formula & space group & case & functional & remark & result & expt. \\
\hline
Ba2SrAs2 & P-3m1 & (0001) plane strained biaxially by -1.5% & PBEsol & - & lowest q = 0 optical phonon frequency ν_opt (minus sign if imaginary) 68.95 1/cm & - \\
ordered Sn0.25Si0.75 & P-3m1 & under 1.5 GPa pressure & GFN1-xTB (tight binding) & - & mean atomic volume 23.7 Å³/atom & - \\
In4AlAs2Sb3 & Cm & - & r2SCAN & - & formation energy from the elements -0.30 eV/atom & - \\
ScHfSnN & P-3m1 & - & HSE12+SOC & - & computed energy gap 0.00 eV & - \\
MnSi & Pm-3m & - & N12-SX & - & computed energy gap 0.00 eV & MnSi (P213): band gap 0 eV (a metal, no gap) \\
NaLiBeS2 & Ima2 & - & PET-OMAD-S (machine-learned potential) & - & formation energy from the elements -1.14 eV/atom & - \\
In4NAs2P & P3m1 & - & HSE06 & - & mean atomic volume 24.3 Å³/atom & - \\
Mg4AlNbO8 & F-43m & - & PBEsol & - & lowest q = 0 optical phonon frequency ν_opt (minus sign if imaginary) 162.4 1/cm; ε∞ (isotropic average) 3.510; lattice thermal conductivity (κxx + κyy + κzz)/3 at 300 K 13.12 W/(m·K); mean κ_lat of the monoisotopic crystal at T = 300 K 13.29 W/(m·K); mean long-wavelength refractive index 1.874; birefringence Δn (ne − no) 0.000 & - \\
Ba2ZnCd & Fm-3m & - & HSE06 & - & density of electronic states g(E) within roughly 0.2 eV on either side of the Fermi level 0.649 states/eV per atom; Fermi-surface average of vF 5.561 10⁵ m/s & - \\
Zn4TeSeCl4 & C2/m & - & r2SCAN+rVV10 & - & formation energy from the elements -0.92 eV/atom & - \\
RbK3Br4F4 & Amm2 & - & PBEsol & - & formation energy from the elements -1.89 eV/atom & - \\
NbIrZn & P-6m2 & - & HSE06 & - & density of electronic states g(E) within roughly 0.2 eV on either side of the Fermi level 0.531 states/eV per atom; Fermi-surface average of vF 5.908 10⁵ m/s & - \\
Eu4Pt & P2/m & - & AM05+U & - & density of electronic states g(E) within roughly 0.2 eV on either side of the Fermi level 0.707 states/eV per atom; spin polarization ratio near the Fermi energy 23.32 %; maximum local spin moment 6.831 Bohr magnetons & - \\
MoI3 & C2/m & - & rVV10 & - & highest Γ-point phonon frequency of the simulation cell 227.6 1/cm; maximum local spin moment 1.763 Bohr magnetons & - \\
Cd2BiSbO6 & R-3 & - & LDA & - & computed energy gap 1.67 eV & - \\
MgIrAgIn & F-43m & - & HSE06 & - & formation energy from the elements -0.24 eV/atom & - \\
Cd2AsBr & I-42d & - & PET-OMAD-S (machine-learned potential) & without LO-TO splitting & highest Γ-point phonon frequency 246 1/cm & - \\
Pb2MgS2Se & P-3m1 & - & PBEsol & - & mean atomic volume 23.8 Å³/atom & - \\
BiGa3S2Te4 & R3m & - & HSE06+D3(BJ) & - & density of electronic states g(E) within roughly 0.2 eV on either side of the Fermi level 0.221 states/eV per atom & - \\
hexagonal NbSi2 & - & - & PBEsol & without LO-TO splitting & highest Γ-point phonon frequency 398 1/cm & - \\
Ti2Co & I4/mmm & under 8 GPa pressure & HISS & - & computed energy gap 0.00 eV & Ti2Co (Fd-3m) at ambient pressure: band gap 0 eV (a metal, no gap) \\
Ba2SeH2 & P-3m1 & at 8 GPa & DD-r2SCANH & - & computed energy gap 3.47 eV & - \\
Ti2S4Br3Cl & P1 & on the lattice of Hf2S4Br3Cl & SevenNet-0+D3(BJ) (machine-learned potential) & without LO-TO splitting & highest Γ-point phonon frequency 549 1/cm & - \\
ordered AlP0.5As0.5 & P-4m2 & - & LDA & - & mean atomic volume 21.4 Å³/atom & - \\